Calculated properties

r²SCAN predicts that a neutral Zr vacancy in D019 ZrNi3 [P63/mmc] (24-atom cell, Ni-rich) has a defect formation enthalpy ΔHf of 3.48 eV.
DFT-LDA gives Fe substituting for Pt (site 2 of 3) in Pt3SeS5 [P3m1] (16.7% Fe) a N(E) within ~0.4 eV of EF of 0.318 states/eV per atom, a spin polarisation near the Fermi level of -43.29 %, a net magnetic moment of the simulation cell (spin only) of 1.4 μB and a largest single-site spin moment (m_max) of 1.341 μB.
GGA-PBE gives a (001)-oriented surface of HfPtSi [#62] (thickness t = 11.3 Å) (remark: doubtful: it includes the strain energy of another functional's geometry) a γ_surf of 2.34 J/m^2.
RPBE predicts that a (001)-oriented surface of VW2Si6 [#69] (thickness t = 20.4 Å) has an E_vac − EF of 4.21 eV.
GGA-PBE predicts that HfZrVTe6 [#8] has a magnetic moment per atom of 0.18 μB/atom.
PET-OMat-S (machine-learned potential) gives a (100)-oriented surface of ordered PbS0.5Se0.5 [#129] (thickness t = 4.3 Å) a γ_surf of 0.17 J/m^2.
r²SCAN predicts that Ga-site Cd (Cd_Ga) (site 3 of 5) in ordered In0.375Ga0.625N [#156] (1 out of 15) has a substitutional energy of 3.30 eV.
GGA-PBE predicts that a neutral Y antisite on the Sc site (Y_Sc) in Y2Sc2InN5 [#12] (30-site supercell) has a mean outward relaxation of the nearest neighbours around the defect of 0.068 Å and a greatest distance moved by any host atom of 0.086 Å.
vdW-DF-cx gives the (100) surface of TiAl [P4/nmm] (8.4 Å film) (remark: doubtful: it includes the strain energy of another functional's geometry) a γ_surf of 1.80 J/m^2.
r²SCAN gives a (10-10)-oriented surface of wurtzite CuCl [#186] (thickness t = 9.9 Å) (remark: doubtful: the cells may differ in a second way, such as a distortion that only some of them made, so their differences needn't come from the stated change) a calculated band-gap energy of 1.57 eV. In the lab, bulk CuCl (F-43m) shows a band gap of 3.4 eV.
r²SCAN predicts that NbO2 [C2/m] has a shortest interatomic distance of 1.778 Å.
PBE+D3(BJ) predicts that Bi-site Sb (Sb_Bi) in Cu2Bi2Al2S3Cl8 [#176] (1 out of 4) has a substitutional energy of 0.39 eV.
rVV10 gives a (010)-oriented surface of IrPd2NiGe2 [#11] (thickness t = 5.7 Å) an E_vac − EF of 5.03 eV.
PBE+D3 gives a (110)-oriented surface of tetragonal AgInSe2 (thickness t = 4.3 Å) a VBM depth below vacuum of 5.75 eV.
DFT-LDA gives a neutral Si antisite on the Ge site (Si_Ge) in ordered Si0.5Ge0.25Sn0.25 [#156] (36-site supercell) a N(E) within ~0.4 eV of EF of 0.073 states/eV per atom.
PET-OMat-S+D3(BJ) (machine-learned potential) predicts that an ultrathin sheet of In2PBr [#31] (2-layer-thick film) has an energy of cleavage of 0.22 J/m^2.
GFN1-xTB (tight binding) gives a neutral Ti vacancy in α-Ti [P63/mmc] (36-atom cell, from the pure elements) a defect formation enthalpy ΔHf of 0.51 eV. As measured, Ti (P63/mmc) has a vacancy formation energy of 1.27 eV.
r2SCAN+D3(BJ)-ATM gives Al3AsP2 [Cmc21] a reciprocal of the direction-averaged inverse hole effective mass of 0.422 m_e, a GH of 47.99 GPa, a Hill-averaged Young's modulus of 121.7 GPa, a Γ-point frequency of the computational cell's topmost phonon branch of 442.8 1/cm and a mixing energy relative to AlP and AlAs in the P63mc structure of 2.037 meV/atom.
PET-MAD-S 1.6 (machine-learned potential) gives a (100)-oriented surface of Cs2S3 [#36] (thickness t = 15.7 Å) a γ_surf of 0.20 J/m^2.
GGA-PBEsol predicts that a neutral B vacancy (site 2 of 2) in GaAl3B2N6 [Cm] (36-atom cell) has a net magnetic moment of the simulation cell (spin only) of 1 μB and a largest single-site spin moment (m_max) of 0.311 μB.
MACE-MPA-0 (machine-learned potential) predicts that ordered Mg0.8Zn0.2O [#71] has an atomic volume of 9.7 Å³ per atom.
GGA-PBEsol gives a (10-10)-oriented surface of FePd [#194] (thickness t = 7.0 Å) a magnetic moment per atom of 1.65 μB/atom.
GGA-PBEsol gives a (100)-oriented surface of tetragonal ZrO2 (thickness t = 3.6 Å) (remark: doubtful: it includes the strain energy of another functional's geometry) a γ_surf of 0.92 J/m^2. In the lab, ZrO2 (tetragonal, P42/nmc) shows a mean surface energy of 0.9 J/m² (nanostructure, surface enthalpy, nanocrystalline samples, area from XRD crystallite size, oxide melt solution calorimetry).
PET-OMAD-S (machine-learned potential) gives ordered BiSeI0.25Br0.75 [#6] an atomic volume of 30.7 Å³ per atom.